Simulation summary

[Tersoff (force field)] SiGe (space group P-6m2) (remark: without LO-TO splitting): highest zone-center phonon = 503 cm-1 [expt.: Si0.5Ge0.5 (diamond-type random alloy, Fd-3m): highest zone-centre phonon 490 cm⁻¹ (film, 300 K, Raman scattering)]
[rMS-RPBEl] VGe2 (space group Fddd, no. 70) (remark: doubtful: it includes the strain energy of another functional's geometry): formation energy = -0.21 eV/atom
[optB86b-vdW] D019 WCo3 (space group P63/mmc): calculated band gap = 0.00 eV
[r²SCAN] PdRuF6 (space group R-3, no. 148) (remark: doubtful: the run may have ended in a false, metastable or unconverged electronic or spin state): density of states within about 0.4 eV of the Fermi level = 0.366 states/eV per atom, spin polarisation near the Fermi level = -96.37 %
[vdW-DF-cx] CdAlSbSe (space group R3m) (remark: without LO-TO splitting): highest zone-center phonon = 338 cm-1
[SevenNet-0 (machine-learned potential)] Rb2NbBr2I4 (space group I4/mmm, no. 139): volume = 42.2 Å³/atom
[optB88-vdW] In2Al3N4Sb (space group Imm2): density of states within about 0.2 eV of the Fermi level = 0.194 states/eV per atom
[HSE] Sr3RuSe6 (space group R-3c): calculated band gap = 0.00 eV
[r2SCAN+rVV10] CS2 (space group P4_2/mnm, no. 136), at a pressure of 1 GPa: change in volume = -10.60 %
[r2SCAN+D3(BJ)] ordered TiTaSe3.5Te0.5 (space group Pm, no. 6): density of states within about 0.4 eV of the Fermi level = 0.430 states/eV per atom
[vdW-DF2] HfZr2S2Se4 (space group P3m1, no. 156): hole mass (harmonic mean over directions) = 0.299 m_e, shear modulus (Hill average) = 18.14 GPa, Young's modulus (Hill average) = 45.25 GPa, elastic constant C11 = 106.1 GPa, elastic constant C12 = 22.52 GPa
[BLYP] Cs2ScI5 (space group P4/mmm, no. 123): calculated smallest direct gap = 2.014 eV